Calculated properties

compound	space group	case	experiment	method	remark	resistivity at 300 K [μΩ cm]
cubic Mo₃Ag	Pm3̄m	-	-	GGA-PBEsol	-	12.0
trigonal titanium aluminide (TiAl)	P3̄m1	superlattice with a 2 + 2 repeat	TiAl (P4/mmm): resistivity = 31 μΩ cm (295 K)	GGA-PBEsol	-	44.3
H-phase Ti₂AlN	-	ε_biax = -2.4% in the (0001) plane	unstrained Ti2AlN (MAX phase, P63/mmc): resistivity = 25 μΩ cm (300 K, residual resistivity ratio 8.5)	GGA-PBEsol	-	16.5
hexagonal ScAuGe	P6₃mc	-	resistivity = 60 μΩ cm (polycrystal, 300 K)	GGA-PBEsol	doubtful	53.6
cubic TaWMoRu	F4̄3m	-	-	GGA-PBEsol	-	40.6
NiAs-type SnCu	P6₃/mmc	under uniaxial strain of +1% in the [0001] direction	-	GGA-PBEsol	-	5.6
cubic molybdenum (Mo)	Im3̄m	under uniaxial strain of +2% in the [111] direction	unstrained Mo (Im-3m): resistivity = 5.3 μΩ cm (295 K, bulk pure metal)	GGA-PBEsol	-	5.5
Ta2Si	I4/mcm	at 4 GPa	Ta2Si (I4/mcm) at ambient pressure: resistivity = 124 μΩ cm (293 K)	GGA-PBEsol	-	35.5
cubic LaMg₂	Fd3̄m	fixed LaAl₂ cell	-	r²SCAN	-	40.3
cubic nickel hydride (NiH)	Fm3̄m	-	-	r²SCAN	-	5.0
δ-hafnium nitride	-	pressurized to 5 GPa	HfN (Fm-3m) at ambient pressure: resistivity = 33 μΩ cm (295 K, handbook value)	r²SCAN	-	14.4
Heusler TiRu₂Al	-	fixed WRu₂Al cell	-	GGA-PBEsol	-	23.9
tetragonal TiW₃	P4/mmm	-	-	GGA-PBEsol	-	6.2
bct indium	-	ε_biax = +1% in the (001) plane	unstrained In (face-centered tetragonal, I4/mmm): resistivity = 8.8 μΩ cm (295 K)	GGA-PBEsol	-	8.4
hexagonal tantalum nitride (TaN)	P6₃/mmc	-	TaN (phase not stated): resistivity = 128 μΩ cm (293 K)	GGA-PBEsol	-	20.4
trigonal TaMo₂	P3̄m1	fixed WMo₂ cell	-	GGA-PBEsol	-	3.9